Calculated properties

Formula	Space group	System	measured	Method	Remark	Result
RbKNaP	P63mc	-	-	DFT (LDA)	-	formation energy from the elements -0.38 eV atom⁻¹
TaOsAgO6	P312	+2% biaxial strain in the (0001) plane	-	DFT-PBEsol	-	total magnetic moment per atom 0.19 Bohr magnetons per atom
Bi2O2S (bismuth oxysulfide)	Pnnm	+1% biaxial strain in the (100) plane	-	DFT-PBEsol	doubtful	mh* (harmonic average over directions) 0.565 mₑ
MgCdBe2Te4	P3m1	-	-	DFT-r2SCAN	-	calculated Eg 2.04 eV
TaVAl6	Cmmm	-2% biaxial strain in the (010) plane	-	DFT-PBEsol	-	near-Fermi-level density of states (DOS, window half-width ≈ 0.4 eV) 0.237 states/eV per atom; E_strain 13.59 meV atom⁻¹; ⟨σ∥⟩ (tension positive) -7.461 GPa
CrRuIrGa	R3m	-	-	HSEsol	-	total magnetic moment per atom 0.00 Bohr magnetons per atom
cubic strontium stannate	Pm-3m	+3% biaxial strain in the (111) plane	-	DFT-PBEsol	-	mh* (harmonic average over directions) 1.109 mₑ; E_strain 20.82 meV atom⁻¹; ⟨σ∥⟩ (tension positive) 8.222 GPa
ZnSiSbP	I212121	-	-	DFT-PBEsol	-	lowest Γ-point phonon frequency excluding acoustic modes (imaginary reported as negative) 70.47 cm⁻¹
Na2ScTiO4	P2/m	+2.4% biaxial strain in the (001) plane, other dimensions held	-	DFT-PBEsol	-	near-Fermi-level density of states (DOS, window half-width ≈ 0.2 eV) 0.388 states/eV per atom; spin polarization around the Fermi energy 90.81 %; maximum local spin moment 0.759 μB; E_strain 11.68 meV atom⁻¹; ⟨σ∥⟩ (tension positive) 7.034 GPa
C24H16F4I2N2	P-1	+1.2% uniaxial strain along [010]	unstrained C24H16F4I2N2 (P-1): volume 11.66 Å³/atom (173 K, diffraction)	rVV10	-	volume 11.3 A^3/atom
ScInSi2	P-3m1	-	-	DFT-r2SCAN	-	volume 19.9 A^3/atom
TlAuCdS2	P2/c	-	-	PET-MAD-S 1.6 (machine-learned potential)	-	K0 26 GPa
LaYO3	Imma	+2% biaxial strain in the (100) plane	-	HLE16	doubtful	mh* (harmonic average over directions) 1.545 mₑ
ordered PdSe0.875S0.125	P1	at 3 GPa	-	DFT-r2SCAN	-	volume 19.2 A^3/atom
BaSiSb2O8	C2/m	-	-	DFT-r2SCAN	-	calculated Eg 2.53 eV
ZrMo2O8 (zirconium molybdate)	C2/m	-0.8% uniaxial strain along [001]	-	DFT-r2SCAN	-	calculated Eg^dir 3.461 eV
TaNbPt4	P-3m1	-	-	DFT-HSE06	-	calculated Eg 0.00 eV
Cu2ZnGeS4 (CZGS)	Ama2	-3% biaxial strain in the (001) plane	-	DFT-PBEsol	-	volume 17.9 A^3/atom
PdAlF6	C2/m	on the lattice of PdInF6	-	rev-vdW-DF2	doubtful: the average over energy may be far from the value at the Fermi level itself, and can even change the other way	near-Fermi-level density of states (DOS, window half-width ≈ 0.2 eV) 0.677 states/eV per atom
RhNi3Cu4	I4/mmm	-	-	DFT-r2SCAN	doubtful	K0 193 GPa
Mn3Co4Al	Cmmm	+2.25% biaxial strain in the (001) plane, other dimensions held	-	DFT-PBEsol	-	mean nearest-neighbour (NN) spacing 2.460 Å; shortest Mn–X distance (X in the first shell) 2.450 Å; longest Mn–X distance (X = first-shell neighbor) 2.468 Å
Ti2FeIr2CuGa2	P-4m2	P-4m2 order with 100% unlike pairs	-	DFT (LDA)	-	total magnetic moment per atom 0.02 Bohr magnetons per atom
M'-LuTaO4	P2/c	+0.75% biaxial strain in the (010) plane	-	HSE06+BSE	doubtful	Eb (lowest direct exciton) 1.075 eV; lowest bright exciton energy 5.159 eV; threshold energy for strong absorption (10 per micrometer) 5.258 eV; R at 589 nm 14.13 %; index of refraction n for 589 nm light 2.205
MnWS2Se2	P-3m1	-	-	r2SCAN+rVV10	-	volume 19.4 A^3/atom
W6Ni7	R-3m	-	-	DFT-r2SCAN	-	formation energy from the elements 0.02 eV atom⁻¹
BaAu2GeS2Se2	P21212	on the lattice of SrAu2GeS2Se2	-	DFT-r2SCAN	-	mh* (harmonic average over directions) 0.613 mₑ
Li3NbO8	I-42m	-	-	evGW@r2SCAN	-	calculated Eg 6.87 eV
CsTaAs2O8	C2/m	-	-	DFT-PBEsol	doubtful: two programs disagree under PBEsol	k at 193 nm 0.836
AgLuTe2	R-3m	-	-	WC	-	mh* (harmonic average over directions) 0.213 mₑ
PtTaNbTe6	Cm	-3% biaxial strain in the (001) plane	-	r2SCAN+rVV10	-	volume 26.1 A^3/atom
CaRhSe3	Cmcm	-	-	OFR2	doubtful: it includes the strain energy of another functional's geometry	formation energy from the elements -0.98 eV atom⁻¹
KRbU2O6	Fm-3m	+3% uniaxial strain along [111]	-	sX-LDA	-	total magnetic moment per atom 0.20 Bohr magnetons per atom